Simulation summary

[PBE] ordered EuS₀.₅Te₀.₅ in P4/mmm, tetragonal: elastic constant C33 = 104.6 GPa, elastic constant C44 = 19.56 GPa, largest spin moment on one atom = 6.809 μB, Poisson's ratio (Hill average) = 0.210, longitudinal speed of sound in a polycrystal = 3.517 km/s, transverse speed of sound in a polycrystal = 2.130 km/s
[LDA] GaAl₂P₃ in P3m1, trigonal: elastic constant C33 = 177.6 GPa, elastic constant C44 = 45.31 GPa, Poisson's ratio (Hill average) = 0.258, Vickers hardness (empirical estimate) = 7.770 GPa, longitudinal speed of sound in a polycrystal = 7.239 km/s, transverse speed of sound in a polycrystal = 4.134 km/s
[PBE] wurtzite cadmium telluride in P6₃mc, hexagonal, relaxed from Cmc2_1: elastic constant C33 = 61.82 GPa, elastic constant C44 = 11.01 GPa, energy relative to the wurtzite structure = 0.00 meV/atom, Poisson's ratio (Hill average) = 0.335, longitudinal speed of sound in a polycrystal = 3.085 km/s, transverse speed of sound in a polycrystal = 1.538 km/s; vs experiment: CdTe (zincblende, F-43m): Poisson's ratio = 0.41, longitudinal speed of sound = 3.35 km/s, transverse speed of sound = 1.7 km/s (300 K)
[LDA] CuAu-ordered GaP₀.₅As₀.₅: elastic constant C33 = 129.5 GPa, elastic constant C44 = 63.94 GPa, Poisson's ratio (Hill average) = 0.241, Vickers hardness (empirical estimate) = 7.687 GPa, longitudinal speed of sound in a polycrystal = 5.539 km/s, transverse speed of sound in a polycrystal = 3.233 km/s
[PBEsol] CdZnSSe in P3m1, trigonal, cell parameters taken from HgZnSSe: elastic constant C33 = 109.0 GPa, elastic constant C44 = 18.33 GPa, Poisson's ratio (Hill average) = 0.336, longitudinal speed of sound in a polycrystal = 4.192 km/s, transverse speed of sound in a polycrystal = 2.084 km/s, elastic Debye temperature = 241.8 K
[PBEsol] YScAs₂ in P4/mmm, tetragonal: elastic constant C33 = 205.3 GPa, elastic constant C44 = 38.89 GPa
[PBE] stishovite (silica) in P4₂/mnm, tetragonal: elastic constant C33 = 691.4 GPa, elastic constant C44 = 229.0 GPa, Poisson's ratio (Hill average) = 0.201, longitudinal speed of sound in a polycrystal = 11.42 km/s, transverse speed of sound in a polycrystal = 6.984 km/s, elastic Debye temperature = 1146 K; vs experiment: C33 = 776 GPa (stishovite (rutile structure), 298 K), C44 = 252 GPa (stishovite (rutile structure), 298 K), Poisson's ratio = 0.204 (ultrasonic sound velocities), longitudinal speed of sound = 11.78 km/s (stishovite, polycrystal, 298 K, ultrasonic interferometry), transverse speed of sound = 7.174 km/s (polycrystal, ultrasonic), Debye temperature = 1152 K (stishovite, 298 K)
[PBEsol] InGaNAs in R3m: elastic constant C33 = 179.2 GPa, elastic constant C44 = 31.14 GPa
[PBEsol] KPb₂PCl₂ in P6̄m2, hexagonal: elastic constant C33 = 67.53 GPa, elastic constant C44 = 19.39 GPa
[PBE+D3(BJ)] Janus SnSSe in P3m1: elastic constant C33 = 31.24 GPa, elastic constant C44 = 10.98 GPa
[LDA] zinc oxide: elastic constant C33 = 239.1 GPa, elastic constant C44 = 37.26 GPa; vs experiment: C33 = 210.9 GPa (zincite, single crystal, 298 K), C44 = 42.47 GPa (hexagonal, single crystal, 298 K)
[PBE] ordered CdS₀.₅Se₀.₅ in P4̄m2, tetragonal: elastic constant C33 = 61.18 GPa, elastic constant C44 = 23.11 GPa, Poisson's ratio (Hill average) = 0.353, longitudinal speed of sound in a polycrystal = 3.759 km/s, transverse speed of sound in a polycrystal = 1.790 km/s, elastic Debye temperature = 197.6 K
[PBEsol] SrSnPCl in R3m: elastic constant C33 = 23.23 GPa, elastic constant C44 = 11.67 GPa
[PBEsol] Ga₃PAs₂ in P3m1, trigonal: elastic constant C33 = 153.4 GPa, elastic constant C44 = 40.93 GPa, Poisson's ratio (Hill average) = 0.241, Vickers hardness (empirical estimate) = 6.983 GPa, longitudinal speed of sound in a polycrystal = 5.235 km/s, transverse speed of sound in a polycrystal = 3.057 km/s
[rev-vdW-DF2] 2H-WS2 in P63/mmc: elastic constant C33 = 48.29 GPa, elastic constant C44 = 16.44 GPa, Poisson's ratio (Hill average) = 0.206
[PBEsol] Cs₂TaNbO₆ in P4/mmm, tetragonal: elastic constant C33 = 368.6 GPa, elastic constant C44 = 115.4 GPa, Poisson's ratio (Hill average) = 0.229, longitudinal speed of sound in a polycrystal = 6.773 km/s, transverse speed of sound in a polycrystal = 4.013 km/s, elastic Debye temperature = 552.2 K
[PBE] SnGeSi14 in P-42m: elastic constant C33 = 140.1 GPa, elastic constant C44 = 67.98 GPa, hole mass (harmonic mean over directions) = 0.209 m_e
[PBEsol] HfZrGe2O8 in I-4: elastic constant C33 = 330.5 GPa, elastic constant C44 = 76.22 GPa, Poisson's ratio (Hill average) = 0.319, longitudinal speed of sound in a polycrystal = 6.962 km/s, transverse speed of sound in a polycrystal = 3.590 km/s, elastic Debye temperature = 549.3 K
[LDA] YScAlN₃ in P3m1, trigonal: elastic constant C33 = 448.6 GPa, elastic constant C44 = 133.3 GPa, Poisson's ratio (Hill average) = 0.247, longitudinal speed of sound in a polycrystal = 8.738 km/s, transverse speed of sound in a polycrystal = 5.061 km/s, elastic Debye temperature = 751.9 K
[optB88-vdW] 3R-MoSSe in R3m: elastic constant C33 = 48.09 GPa, elastic constant C44 = 14.53 GPa, Poisson's ratio (Hill average) = 0.236
[r2SCAN] scandium oxide in R3̄c, rhombohedral: elastic constant C33 = 265.4 GPa, elastic constant C44 = 92.88 GPa
[PBE] ordered Sc₀.₅Ga₀.₅N in P3m1, trigonal: elastic constant C33 = 196.4 GPa, elastic constant C44 = 52.41 GPa, Poisson's ratio (Hill average) = 0.323, longitudinal speed of sound in a polycrystal = 7.058 km/s, transverse speed of sound in a polycrystal = 3.607 km/s, elastic Debye temperature = 508.8 K
[r2SCAN] ordered Ge₀.₂₅Si₀.₇₅ in P3m1, trigonal: elastic constant C33 = 216.8 GPa, elastic constant C44 = 52.19 GPa, Poisson's ratio (Hill average) = 0.208, Vickers hardness (empirical estimate) = 9.980 GPa, longitudinal speed of sound in a polycrystal = 7.546 km/s, transverse speed of sound in a polycrystal = 4.582 km/s
[PBEsol] rhombohedral barium titanate: elastic constant C33 = 253.5 GPa, elastic constant C44 = 45.56 GPa, Poisson's ratio (Hill average) = 0.291, longitudinal speed of sound in a polycrystal = 5.814 km/s, transverse speed of sound in a polycrystal = 3.158 km/s, elastic Debye temperature = 448.6 K; vs experiment: BaTiO3 (P4mm): longitudinal speed of sound = 5470 m/s (298 K, poled ceramic, along poling axis, constant D (piezoelectrically stiffened)), transverse speed of sound = 3160 m/s (298 K, poled ceramic, constant D); BaTiO3 (tetragonal, P4mm): Poisson's ratio = 0.332 (293 K, polycrystal average from single-crystal data)